Simulation summary

| crystal | symmetry | system | lab value | theory | remark | result |
|---|---|---|---|---|---|---|
| TiNbMo3Al3 | Pmm2 | +4.5% shear strain between [100] and [001] | - | r2SCAN meta-GGA | - | density of states within about 0.2 eV of the Fermi energy 0.621 states/eV per atom; E_strained − E_unstrained 13.04 meV per atom; τ 5.860 GPa |
| monoclinic C5Cl3MnO5Sn | #14 | - | - | HSE06 hybrid DFT | - | calculated energy gap 4.69 eV |
| monoclinic C5H14ClN3 | #14 | at a pressure of 2 GPa | C5H14ClN3 (P21/c) at ambient pressure: volume = 8.96 Å³/atom (143 K, diffraction) | PET-OMAD-S+D3(BJ) (machine-learned potential) | - | atomic volume 7.3 Å3/atom |
| trigonal As2HfPb2Zr3 | #164 | P-3m1 ordering, 17% unlike pairs | - | PET-OMat-S (machine-learned potential) | - | transverse acoustic velocity v_T in polycrystalline form 1.801 km s⁻¹; Θ_D (elastic) 212.2 K |
| monoclinic In4LaRh2Y | #12 | at a pressure of 1.5 GPa | - | r2SCAN meta-GGA | - | a-axis lattice constant 10.06 angstrom; unit-cell edge length b 4.451 angstrom; lattice parameter c 15.80 angstrom; mass density 8.383 g/cc; mean nearest-neighbour (NN) spacing 2.748 angstrom; distance from rhodium to the closest atom in its first coordination shell 2.695 angstrom |
| monoclinic AgAlCd2Se4 | #8 | -1.5% uniaxial strain parallel to [100] | - | r2SCAN meta-GGA | - | calculated energy gap 0.73 eV |
| NbW4Mo2 | Cm | -1.5% biaxial strain in the (001) plane | - | DFT (PBEsol) | - | atomic volume 15.6 Å3/atom |
| chalcopyrite MgN2Si | #122 | +2.4% equibiaxial strain in (001), other strain components zero | - | DFT (PBEsol) | - | conduction-band effective mass 0.43 m₀ |
| orthorhombic Mn5SiSn2 | #65 | - | - | DFT (PBEsol) | doubtful: the average over energy may be far from the value at the Fermi level itself, and can even change the other way | density of states within about 0.4 eV of the Fermi energy 1.036 states/eV per atom |
| Ge3Bi2Te6 | R3m | at 4 GPa | Ge3Bi2Te6 (R3m) at ambient pressure: density = 7.15 g/cm³ (directly measured density); Ge3Bi2Te6 (R3m) at ambient pressure: a = 4.21, c = 61 Å (diffraction) | r²SCAN+rVV10 | - | a-axis lattice constant 4.139 angstrom; lattice parameter c 61.85 angstrom; mass density 7.606 g/cc; mean nearest-neighbour (NN) spacing 2.898 angstrom; distance from germanium to the closest atom in its first coordination shell 2.765 angstrom; distance from germanium to the furthest atom in its first coordination sphere 2.781 angstrom |
| rhombohedral Nb2V3 | #166 | - | - | LAK | - | calculated energy gap 0.00 eV |
| Pt5CdSi | P4/mmm | - | - | DFT-LDA | - | calculated energy gap 0.00 eV |
| Cr2TaNbC4 | Imma | Imma order with 46% unlike pairs | - | DFT (PBEsol) | - | atomic volume 9.7 Å3/atom |
| La3Ir7Pd2 | R-3m | - | - | DFT (PBEsol) | - | E_f -0.54 eV per atom |
| tetragonal Ba2CuPt3Sn4 | #115 | +3% uniaxial strain parallel to [001] | - | AM05 | - | calculated energy gap 0.00 eV |
| rhombohedral AsCl3 | #148 | at a pressure of 1.5 GPa | - | HSE06+D3 | - | a-axis lattice constant 6.361 angstrom; lattice parameter c 18.94 angstrom; mass density 2.721 g/cc; mean nearest-neighbour (NN) spacing 2.190 angstrom; distance from arsenic to the closest atom in its first coordination shell 2.190 angstrom; distance from arsenic to the furthest atom in its first coordination sphere 2.190 angstrom |
| Pt5LiAg2 | I4/mmm | +3% biaxial strain in the (001) plane | - | r2SCAN meta-GGA | - | density of states within about 0.2 eV of the Fermi energy 0.598 states/eV per atom; mean biaxial stress (tension positive) 6.075 GPa |
| tetragonal InNiPt6 | #123 | - | - | DFT (PBEsol) | - | atomic volume 14.9 Å3/atom |
| hexagonal MgO3Pt | #182 | - | - | r²SCAN+D3(BJ) | - | atomic volume 11.3 Å3/atom |
| orthorhombic O6Pt3Tc | #65 | +3% equibiaxial strain in (010), other strain components zero | - | AM05 | doubtful: the result may owe much to the strain of another method's geometry | density of states within about 0.2 eV of the Fermi energy 0.477 states/eV per atom |
| orthorhombic Ni5Rh3 | #65 | - | - | TM | - | density of states within about 0.2 eV of the Fermi energy 1.496 states/eV per atom; spin polarisation of the electronic states near the Fermi level -30.64 %; largest on-site spin moment 0.781 μB |
| orthorhombic Ag3Ba2Sn3SrY3 | #44 | - | - | r²SCAN+rVV10 | - | density of states within about 0.4 eV of the Fermi energy 0.527 states/eV per atom |
| hexagonal Al3Pd2 | #194 | - | - | rev-vdW-DF2 | - | E_f -0.59 eV per atom |
| IrCu7 | P-6m2 | - | - | SevenNet-0 (machine-learned potential) | - | softest optical mode frequency at q = 0 (negative if unstable) -60.61 cm^-1 |